Simulation summary

Task: estimate the PBEsol+D3(BJ) result for AlInPAs (R3m) ((0001) biaxial strain, ε = +1%).
Answer: cell volume per atom 23.7 Å³/atom

Task: estimate the DFT-PBEsol result for Na<sub>2</sub>NiCl<sub>4</sub> (sodium nickel chloride) (I4<sub>1</sub>/amd) ((001) biaxial strain, ε = +3%).
Answer: cell volume per atom 23.0 Å³/atom

Q: What does DFT (LDA) give for LiPbAlAs<sub>2</sub> (lithium lead aluminum arsenide) (Pmmm)?
A: The cell volume per atom is 24.3 Å³/atom.

Task: estimate the GFN1-xTB (tight binding) result for In2PAs (R3m) (+2.4% biaxial strain in the (11-20) plane).
Answer: cell volume per atom 27.9 Å³/atom

Task: estimate the DFT-r2SCAN result for α-tin.
Answer: cell volume per atom 35.4 Å³/atom
In experiments on it, the volume is 34.19 Å³/atom (diffraction).

Task: estimate the DFT-PBEsol result for cobalt monogermanide (R-3m) ((11-20) biaxial strain, ε = +0.5%).
Answer: cell volume per atom 12.4 Å³/atom

Q: What does DFT-r2SCAN give for molybdenum monocarbide (P6<sub>3</sub>/mmc) (at a pressure of 10 GPa)?
A: The cell volume per atom is 10.2 Å³/atom.

Task: estimate the DFT-PBE result for ordered Ge<sub>0.75</sub>Si<sub>0.25</sub> (R3m).
Answer: cell volume per atom 23.0 Å³/atom

Q: What does DFT (LDA) give for cristobalite-type germania (P4<sub>1</sub>2<sub>1</sub>2) ((001) biaxial strain, ε = -1.6%)?
A: The cell volume per atom is 12.7 Å³/atom.
As measured, unstrained GeO2 (P42/mnm) has a volume of 9.22 Å³/atom (diffraction).

Q: What does BLYP give for Li3PbGaTe4 (P-43m)?
A: The cell volume per atom is 34.6 Å³/atom.

Task: estimate the DFT-PBEsol result for ScAlAs2 (P3m1) (at 4 GPa).
Answer: cell volume per atom 24.1 Å³/atom

Q: What does DFT-PBEsol give for NbZrO4 (Pc)?
A: The cell volume per atom is 10.8 Å³/atom.

Task: estimate the DFT (LDA) result for AlB2-type tantalum diboride (P6/mmm) ((0001) biaxial strain, ε = +0.75%).
Answer: cell volume per atom 8.9 Å³/atom
When unstrained TaB2 (P6/mmm) is measured, the volume is 8.90 Å³/atom (diffraction).

Q: What does GFN1-xTB (tight binding) give for SnSiGe<sub>8</sub>C<sub>2</sub> (Cm)?
A: The cell volume per atom is 20.2 Å³/atom.

Task: estimate the DFT-r2SCAN result for Sr<sub>2</sub>HfZrO<sub>6</sub> (strontium hafnium zirconium oxide) (P2<sub>1</sub>/c) ((001) biaxial strain, ε = +0.8%).
Answer: cell volume per atom 13.9 Å³/atom

Task: estimate the SevenNet-0 (machine-learned potential) result for lanthanum tantalate (P-4m2) (at a pressure of 4.5 GPa).
Answer: cell volume per atom 12.1 Å³/atom
Measurements on LaTaO4 (Cmc21) at ambient pressure find a volume of 13.61 Å³/atom (diffraction).